Computed values

formula & space group & system & theory & remark & volume [A^3/atom] & expt. \\
\hline
I$_2$K & R$\bar{3}$m & - & optPBE-vdW & - & 54.3 & - \\
HfCu2 & P6/mmm & +0.75% biaxial strain in the (0001) plane & HSEsol & - & 14.8 & - \\
In$_3$N$_4$Sc & P$\bar{4}$3m & - & hybrid DFT (HSE06) & - & 15.2 & - \\
ilmenite-type lithium metaniobate & - & biaxially strained by +0.5% in the (0001) plane & DFT (r2SCAN) & - & 11.2 & unstrained LiNbO3 (R-3): volume 11.26 Å³/atom (diffraction) \\
Au$_2$FeSb & I4/mmm & - & hybrid DFT (HSE06) & not the ground state; doubtful & 18.6 & - \\
FePd & I41/amd & +0.5% biaxial strain in the (001) plane & hybrid DFT (HSE06) & - & 14.2 & - \\
AlIn$_2$N$_3$ & P3m1 & P = 15 GPa & PBEsol+D3(BJ) & - & 12.4 & - \\
Ru$_2$Si & Fm$\bar{3}$m & - & DFT (PBEsol) & - & 14.4 & - \\
AsB$_2$Sb & P$\bar{4}$m2 & - & DFT (r2SCAN) & - & 15.9 & - \\
AlGa$_2$PSb$_2$ & P3m1 & - & DFT (PBEsol) & - & 25.9 & - \\
MgZnTe2 & R3m & - & DFT (r2SCAN) & - & 31.1 & - \\
AuCu5Sn2 & Amm2 & - & MACE-MPA-0 (machine-learned potential) & - & 15.5 & - \\